Simulation summary

In₄Pd₂Sc(101) slab (space group No. 123), terminated by half a layer of Sc over In; DFT-r2SCAN; directionally averaged tensile surface stress 1.0 N/m
Ni₂MgO₄(001) slab (space group No. 88), terminated by 2 O over 2 Ni and, on the other side, terminated by Mg over 2 O; DFT-r2SCAN; average surface energy 1.21 J m-2; average of the principal surface stresses (mean of both faces, tension positive) 2.6 N/m
Al₄Sr₃O₉(001) slab (space group No. 2), terminated by Al over 3 O; DFT-r2SCAN; γ_surf 1.1 J m-2
TiCaGeO₅(100) slab (space group No. 15), terminated by O over O and CaTiGeO, from the bulk band edges; DFT-r2SCAN; E_vac − E_CBM 4.1 eV
AlFeF₅(110) slab (space group No. 71), terminated by half a layer of F over F and FeAlF₂; r2SCAN+U; γ_surf 0.7 J m-2
IrBi₂O₆ (space group No. 7), v_Ir (q = 0) center, Ir-rich growth conditions; DFT-r2SCAN; defect formation energy without geometry optimisation 9.37 eV; change in total magnetic moment 0.8 Bohr magnetons
rock salt NbN, W at infinite dilution; DFT-r2SCAN (remark: it replaces Nb); enthalpy of solution at saturation 2.05 eV; ΔV -1.3 Å³ per solute atom
Sc₅Sb₃S (space group No. 193), v_Sb (q = 0) center, Sb-rich growth conditions; DFT-r2SCAN; formation energy E_f 3.6 eV
Fe2InO4 (space group P2/c), (001) surface, ending in half a plane of In over O, from the bulk band edges; DFT-HSE06; E_vac − E_CBM 4.7 eV
GaNaK₂P₂(010) slab (space group No. 72), terminated by K over P, from the bulk band edges; r2SCAN+rVV10; E_vac − E_CBM 0.4 eV
EuOI (space group No. 129); r2SCAN+rVV10; V/N 24 A^3/atom [expt.: volume = 24.41 Å³/atom (diffraction)]
Cu2MoS4 (space group P-42m), interstitial Cu; DFT-HSE06; ε(0/+) − E_v 0.66 eV; E_c − ε(0/+) 1.17 eV
CaBa₂F₆(001) slab (space group No. 71), terminated by half a layer of CaF₂ over 2 F, from the bulk band edges; DFT-r2SCAN; ionisation energy 7.5 eV
Ag₀.₀₃₃Sr₀.₉₆₇O (space group No. 225), randomly mixed alloy; DFT-r2SCAN; ΔE_f -2.9 eV/atom
pseudowollastonite (CaSiO₃) (space group No. 15), Dy_Ca center, 4e site at (0, 0.0, 0.25), most favorable growth conditions for the defect; r2SCAN with HSE06 band edges; ΔE_f(q = +1) with the Fermi energy at the VBM -4.21 eV; ΔE_f(q = -1) with the Fermi energy at the VBM 7.85 eV
La₅Sb₃(0001) slab (space group No. 193), terminated by La₃Sb₃ over 2 La; r2SCAN+rVV10; electron work function 3.0 eV
kesterite Cu2ZnSnSe4 (space group I-4), Mg on Cu's site, site 2c at 0 0.5 0.25, in the growth that favours it most; r2SCAN with HSE06 band edges; ΔE_f(q = +1) with the Fermi energy at the VBM -0.03 eV; ΔE_f(q = 0) with the Fermi energy at the VBM 0.75 eV
double perovskite YSr₂SbO₆, La_Sr center; r2SCAN with HSE06 band edges; number of unpaired electrons (q = +1) 0.00; number of unpaired electrons (q = 0) 1; number of unpaired electrons (q = -1) 0.00
defect chalcopyrite Ga₂CdSe₄(102) slab, terminated by CdGa₂Se₃ over Se, from the bulk band edges; DFT-HSE06; ionisation energy 6.7 eV
SnS(150) slab (space group No. 36), terminated by S over Sn and S; r2SCAN+rVV10; γ_surf 0.5 J m-2
diamond-cubic Ge (space group Fd-3m), P on Ge's site next to Sb on Ge's site; DFT-HSE06; E_b (isolated defects minus complex) for P_Ge (q = +1) + Sb_Ge (q = +1) → (P_Ge–Sb_Ge) (q = +2) -0.43 eV; E_b (isolated defects minus complex) for P_Ge (q = +1) + Sb_Ge (q = +1) + 2 e⁻ → (P_Ge–Sb_Ge) (q = 0) 0.25 eV
CdAl4As4Se (space group R3m), Sm on Cd's site; r2SCAN with HSE06 band edges (remark: further charges may be stable); E_ZPL (hole capture, initial charge -1) 2.01 eV; relaxation energy for hole capture in charge state -1 0.39 eV; average phonon energy for hole capture in charge state -1 21 meV; lower bound on the electron–phonon coupling strength (Huang–Rhys S) for hole capture at defect charge -1 18.7; classical barrier for nonradiative hole capture in charge state -1 1.67 eV; emission peak energy for radiative hole capture in charge state -1 1.62 eV
SrPtSb (space group P-6m2), (0001) surface, ending in half a plane of Sr over PtSb; r2SCAN+rVV10; γ_surf 1.1 J m-2
ScSb3Te6 (space group R-3m), Te migration by the vacancy mechanism, charge: -2, path: the easiest; r2SCAN+rVV10 on a learned potential's paths; E_m 1.61 eV
rhombohedral Sb₂Te₃, F_Te center, crystallographic site 3a located at 0, 0, 0; DFT-HSE06; ε(-/+) − E_v 0.27 eV; E_c − ε(-/+) 0.17 eV
AgBa₈N₂(010) slab (space group No. 12), terminated by 2 Ba over Ba₄AgN₂; r2SCAN+rVV10; γ_surf 0.2 J m-2
SnAu₂BaS₄(011) slab (space group No. 20), terminated by AuS₂ over 2 S, from the bulk band edges; r2SCAN+rVV10; ionisation energy 5.5 eV
C-type Y₂O₃, nearest-neighbor Si_Y–v_Y pair; DFT-HSE06 (remark: the host may rearrange around Si_Y–v_Y(+1); the host may rearrange around Si_Y–v_Y(0)); metastable ε(0/+) − E_v 1.84 eV; metastable E_c − ε(0/+) 3.82 eV
Ba0.381Pb0.619TiO3 (space group P4mm), random alloy; DFT-HSE06; calculated electronic band gap E_g with SOC included 3.28 eV; calculated minimum direct energy gap 3.71 eV; calculated bowing constant of the band gap 1.43 eV
Ba3Te4O11 (space group P-1), (001) surface, ending in O (out of BaO3) over Te, BaO2 (out of BaO3) and O, from the bulk band edges; DFT-HSE06; E_vac − E_CBM 1.3 eV
orthorhombic perovskite InPrO₃, F_O center, 4c site (0.45, 0.25, 0.62), most favorable growth conditions for this defect; r2SCAN with HSE06 band edges; ΔH_f (E_F = E_VBM + E_g/2) 0.00 eV
Ba2GeSb4S10 (space group P42/mbc), Eu on Sb's site, site 8h at 0.04 0.84 0; r2SCAN+rVV10 with HSE06 band edges; full width at half maximum of the emission band at 300 K for electron capture at charge 0 0.34 eV